Simulation summary

Within r²SCAN+rVV10, monoclinic Bi<sub>3</sub>S<sub>3</sub>Se (P2<sub>1</sub>/m) is found to have a V/N of 28.1 A^3/atom. Within r²SCAN+rVV10, monoclinic HgMg<sub>2</sub>Se<sub>3</sub> (Cc) is found to have a V/N of 26.9 A^3/atom. Within r²SCAN+U, MnO2 (P-31m) is found to have a V/N of 9.0 A^3/atom. Measurements on MnO2 (P42/mnm) find a volume of 9.25 Å³/atom (diffraction). tetragonal BaIn<sub>3</sub>Mg (I-4m2) was studied in r2SCAN, where its V/N equals 29.5 A^3/atom. Within r2SCAN, tetragonal FeGe<sub>3</sub>Pr (I4mm) is found to have a V/N of 18.9 A^3/atom. Sr2ErNbO6 (P21/c) was studied in r2SCAN, where its V/N equals 13.9 A^3/atom. Within r2SCAN, hexagonal GeN<sub>2</sub>Y<sub>3</sub> (P6<sub>3</sub>/mmc) is found to have a V/N of 17.6 A^3/atom. Within r²SCAN+rVV10, AlCl₃ (C2/m) is found to have a V/N of 22.1 A^3/atom. Experimentally, AlCl3 (C2/m) has a volume of 22.09 Å³/atom (diffraction). Within r²SCAN+rVV10, Sc2Se3 (Fddd) is found to have a V/N of 23.8 A^3/atom. Within r2SCAN, rhombohedral Co<sub>15</sub>La<sub>2</sub>Mn<sub>2</sub> (R-3m) is found to have a V/N of 13.4 A^3/atom. Ta2Nb2C3 (C2/m) was studied in r2SCAN, where its V/N equals 12.5 A^3/atom. Within r²SCAN+rVV10, cubic AsCs<sub>2</sub>HgI<sub>6</sub> (Fm-3m) is found to have a V/N of 41.4 A^3/atom. Within r2SCAN, rhombohedral La<sub>4</sub>N<sub>4</sub>Zr (R-3m) is found to have a V/N of 19.0 A^3/atom. Within r2SCAN, hexagonal Sc<sub>3</sub>Sn (P6<sub>3</sub>/mmc) is found to have a V/N of 22.8 A^3/atom. Within r²SCAN+U, Cu4O3 (I41/amd) is found to have a V/N of 11.9 A^3/atom. When it is measured, the volume is 12.09 Å³/atom (diffraction). Ti4As3 (I-43d) was studied in r²SCAN+rVV10, where its V/N equals 15.9 A^3/atom. Within r2SCAN, Co2FeO4 (Imma) is found to have a V/N of 9.9 A^3/atom. Within r2SCAN, monoclinic Li<sub>5</sub>O<sub>5</sub>Sb (C2/m) is found to have a V/N of 9.7 A^3/atom. Experimentally, Li5O5Sb (C2/m) has a volume of 9.64 Å³/atom (diffraction). orthorhombic Sn<sub>2</sub>Ta (Fddd) was studied in r2SCAN, where its V/N equals 22.4 A^3/atom. Experiment gives it a volume of 22.04 Å³/atom (diffraction). Within rev-vdW-DF2, Ga2Se2S (Imm2) is found to have a V/N of 24.1 A^3/atom. Within r2SCAN, orthorhombic GaNd<sub>4</sub>Pd<sub>3</sub> (Pmm2) is found to have a V/N of 24.8 A^3/atom. Within r²SCAN+rVV10, orthorhombic CdCuISe (Pna2<sub>1</sub>) is found to have a V/N of 27.7 A^3/atom. Within r2SCAN, triclinic AlAsGa<sub>2</sub>Te<sub>3</sub> (P1) is found to have a V/N of 29.1 A^3/atom. Within HSE06, triclinic LiNb<sub>2</sub>O<sub>5</sub> (P1) is found to have a V/N of 11.4 A^3/atom.